Q: What does HSE give for K2WO4 (potassium orthotungstate) [C2/m]?
A: The computed band gap Eg is 6.14 eV.

When ZrNi (Cmcm) is measured, a = 3.268, b = 9.937, c = 4.101 Å (diffraction, on the paper's own axes).
Task: estimate the vdW-DF3-opt2 result for CrB-type ZrNi.
Answer: lattice parameter along the a axis 3.286 Å, b-axis lattice constant 9.919 Å and cell length c 4.032 Å

Q: What does rVV10 give for Cs2CuNbSe4 [Fddd]?
A: The E_f is -0.99 eV atom⁻¹.

When PbBiO2Cl (Cmcm) is measured, the volume is 19.49 Å³/atom (diffraction).
Task: estimate the r²SCAN result for PbBiO2Cl [Cmcm].
Answer: average volume per atom 19.8 A^3/atom

In the lab, PbTiO3 (P4mm) shows a formation enthalpy of -1145.2 kJ/mol (tetragonal, 298 K).
Task: estimate the RPBE result for tetragonal lead(II) titanate [P4mm] (remark: it relaxed far from the starting structure).
Answer: E_f -2.18 eV atom⁻¹

Measurements on AgBr (Fm-3m) find a refractive index of 2.2318 (at 671 nm, 299 K).
Task: estimate the HSE result for bromargyrite (silver monobromide) (remark: of the electrons alone, at long wavelengths).
Answer: refr. index 2.19 and birefringence 0.000

Q: What does MACE-MPA-0 (a learned potential that was trained on PBE), at its own relaxed structure and not DFT's give for half-Heusler TiCoSn?
A: The E_f is -0.34 eV atom⁻¹.

As measured, TiOCl (Pmmn) has a volume of 17.14 Å³/atom (diffraction).
Task: estimate the optB86b-vdW result for TiOCl (titanium(III) oxide chloride) [Pmmn].
Answer: average volume per atom 16.1 A^3/atom